Ag2TiI6O18 (R-3): theory against experiment

### Volume
| source | value | notes |
|---|---|---|
| DFT-r2SCAN | 14.46 Å³/atom | calculated |
| measured | 14.42 Å³/atom | 293 K, diffraction |